DFT results

Calculations on TiSi3O8 (P3m1) ((10-10)-plane biaxial strain: +4.5%) with HSE06 yield a calculated lowest direct band-gap energy E_dir of 5.515 eV.

With PBEsol, we obtain for Cu4NH (P-43m) ((001)-plane biaxial strain: +2.4%) an E_strain of 1.746 meV per atom and an average in-plane normal stress (+ tensile, − compressive) of 1.218 GPa.

Calculations on V2CO (R-3m) (pressure: 6 GPa) with r2SCAN yield a density of states at the Fermi level of 0.470 states/eV per atom and a mean Fermi speed of 4.495 10⁵ m/s.

Calculations on Ti3Mn (Pm-3m) with r2SCAN (remark: doubtful: the cell is unstable against strain in DFT) yield a second-order elastic constant C11 of 97.32 GPa, a second-order elastic constant C12 of 100.1 GPa and a second-order elastic constant C44 of 76.89 GPa.

Calculations on ordered MoS1.5Te0.5 (P3m1) ((0001)-plane biaxial strain: -3%) with vdW-DF2 yield a directionally averaged hole effective mass (harmonic mean) of 1.725 m_0.

Calculations on InGa2Al3P6 (Cm) with r2SCAN+rVV10 yield a calculated bandgap energy of 1.87 eV.

With GW (G0W0@PBE), we obtain for h-boron nitride (pressure: 1 GPa) a calculated bandgap energy of 4.75 eV. In the lab, BN (hexagonal, P63/mmc) at ambient pressure shows a band gap of 6.5 eV (approximate).

With MACE-MPA-0 (machine-learned potential), we obtain for TiN (Fm-3m) (on the lattice of HfN) (remark: without LO-TO splitting) a highest phonon wavenumber at q = 0 (without LO–TO splitting) of 247 cm⁻¹.

Calculations on HfVSe4 (P2/m) with PBE+D3(BJ) yield a near-Fermi-level density of states (DOS, window half-width ≈ 0.2 eV) of 0.454 states/eV per atom, a spin polarization near the Fermi level of 70.90 %, a maximum local spin moment of 1.235 μ_B, an unscreened plasma energy averaged over polarisation directions of 2.241 eV and a ρ × λ (directional average) of 36.98 10⁻¹⁶ Ω m².

Calculations on tantalum phosphide (P-6m2) with optB88-vdW yield a bulk elastic modulus of 198 GPa. Experiment gives TaP (I41md) a bulk modulus of 225 GPa (synchrotron XRD in a diamond anvil cell).

With PBEsol, we obtain for ordered CdS0.5Se0.5 (P3m1) ((11-20)-plane biaxial strain: +2.25%) a volume of 26.8 Å³/atom.

With MACE-MPA-0 (machine-learned potential), we obtain for ordered GeZr0.5Ti0.5O3 (I4mm) (remark: without LO-TO splitting) a highest phonon wavenumber at q = 0 (without LO–TO splitting) of 845 cm⁻¹.

With PBE, we obtain for cesium chloride (Pm-3m) a calculated lowest direct band-gap energy E_dir of 5.030 eV. In the lab, it shows a band gap of 8.3 eV.

With optB86b-vdW, we obtain for W2Mo2BP (P21) a near-Fermi-level density of states (DOS, window half-width ≈ 0.4 eV) of 0.548 states/eV per atom.

With r2SCAN, we obtain for Ta2NbN3 (P-6) a near-Fermi-level density of states (DOS, window half-width ≈ 0.2 eV) of 0.095 states/eV per atom.

Calculations on TaMoS4 (R3m) with PBE+D3(BJ) yield a volumetric mass density of 6.299 g cm⁻³, a mean nearest-neighbour distance of 2.432 angstrom, a unit cell dimension a of 3.230 angstrom, a unit cell dimension c of 35.47 angstrom and an average nearest-neighbor distance at the 6-coordinate Ta site of 2.450 angstrom.

With PBEsol, we obtain for InGaNSb (R3m) (+0.8% biaxial strain in the (0001) plane) a (0001) out-of-plane strain of -0.571 %.

With PBEsol, we obtain for Na2HCl (R-3m) a directionally averaged hole effective mass (harmonic mean) of 1.971 m_0.

With EAM (force field), we obtain for WRe (Cmmm) ((100)-plane biaxial strain: +2%) a volume of 14.8 Å³/atom.

Calculations on ordered WS0.5Se1.5 (P3m1) with rev-vdW-DF2 yield a me* of 0.49 m_0.

With PBEsol, we obtain for Mg2PdZn (P4/mmm) (uniaxially strained by +0.5% along [001]) (remark: without LO-TO splitting) a highest phonon wavenumber at q = 0 (without LO–TO splitting) of 295 cm⁻¹.

Calculations on Ba3Ti2SnO9 (P4/mmm) (pressure: 4 GPa) with optB88-vdW (remark: doubtful) yield a directionally averaged hole effective mass (harmonic mean) of 1.199 m_0.

With B3PW91, we obtain for aluminum antimonide a calculated lowest direct band-gap energy E_dir of 2.469 eV. As measured, AlSb (F-43m) has a smallest direct gap of 2.2 eV (Gamma-point gap).

Calculations on ordered AlIn0.5Ga0.5O3 (P-3m1) (uniaxially strained by +1.5% along [0001]) with PBE0@PBE yield a calculated bandgap energy of 5.27 eV.